DFT results

r2SCAN+D4 predicts that GaAl4As5 [Imm2] has a volume per atom of 22.6 Å3/atom.
r2SCAN+rVV10 gives orthorhombic AgCuAl2 [Pmm2, no. 25] a volume per atom of 14.6 Å3/atom.
PBEsol gives cubic HfAuZn2 [Fm-3m, no. 225] a volume per atom of 15.9 Å3/atom.
In the lab, PtAs2 (Pa-3) shows a volume of 17.70 Å³/atom (diffraction). PET-OMAD-S (machine-learned potential) gives PtAs2 [Pa-3] a volume per atom of 17.9 Å3/atom.
PBEsol gives tetragonal TiZn2Al [P4/mmm, no. 123] a volume per atom of 14.5 Å3/atom.
sX-LDA predicts that orthorhombic Br3F [Cmc21, no. 36] has a volume per atom of 26.6 Å3/atom.
Measurements on unstrained FeCr2S4 (Fd-3m) find a volume of 17.83 Å³/atom (diffraction). r2SCAN predicts that monoclinic iron chromium sulfide (FeCr2S4) [C2/m, no. 12] (-2.4% biaxial strain in the (001) plane) has a volume per atom of 13.0 Å3/atom.
r2SCAN predicts that trigonal HfTi2GeC4 [P3m1, no. 156] has a volume per atom of 13.5 Å3/atom.
r2SCAN+SOC gives monoclinic YSbS3 [P21/m, no. 11] a volume per atom of 23.3 Å3/atom.
Experiment gives LaRu3B2 (P6/mmm) a volume of 13.63 Å³/atom (diffraction). HSE06 predicts that hexagonal LaRu3B2 [P6/mmm, no. 191] has a volume per atom of 13.4 Å3/atom.
PET-OMAD-S (machine-learned potential) gives monoclinic Cs4H2ClBr [P2/m, no. 10] (at 6 GPa) a volume per atom of 27.3 Å3/atom.
BEEF-vdW predicts that tetragonal Na2BaS2 [I4/mmm, no. 139] has a volume per atom of 25.5 Å3/atom.
r2SCAN+D4 predicts that orthorhombic CsBrF2 [Pnnm, no. 58] (at 6 GPa) has a volume per atom of 20.5 Å3/atom.
As measured, SiC (R3m) at ambient pressure has a volume of 10.34 Å³/atom (diffraction). LDA gives SiC [Pnnm] (at 6 GPa) a volume per atom of 10.4 Å3/atom.
In experiments on unstrained InN (P63mc), the volume is 15.39 Å³/atom (diffraction). HSE06 gives indium nitride (InN) (-1.6% uniaxial strain along [11-20]) a volume per atom of 15.4 Å3/atom.
HSE06 predicts that trigonal Ta2PtAl3 [P3m1, no. 156] has a volume per atom of 16.5 Å3/atom.
SevenNet-0+D3(BJ) (machine-learned potential) gives triclinic ordered WS1.5Te0.5 [P1, no. 1] a volume per atom of 19.3 Å3/atom.
MACE-MPA-0 (machine-learned potential) gives monoclinic Cd4S2SeTe [Cm, no. 8] a volume per atom of 29.7 Å3/atom.
LDA predicts that Ag2ZnSnS4 [Pc] has a volume per atom of 21.7 Å3/atom.
PET-MAD-S 1.6 (machine-learned potential) gives Zn2GaAl3O8 [R-3m] (-1.2% biaxial strain in the (0001) plane) a volume per atom of 9.5 Å3/atom.
rigid-ion Morse (force field) predicts that tetragonal CaZn3O4 [P-4m2, no. 115] has a volume per atom of 13.1 Å3/atom.
r2SCAN predicts that monoclinic Cu2ZnGeTeS3 [Cm, no. 8] has a volume per atom of 20.5 Å3/atom.
r2SCAN+SOC predicts that orthorhombic Ru5Pt3 [Amm2, no. 38] has a volume per atom of 14.2 Å3/atom.
SOGGA gives ZrSc7Bi4 [I-42m] a volume per atom of 23.6 Å3/atom.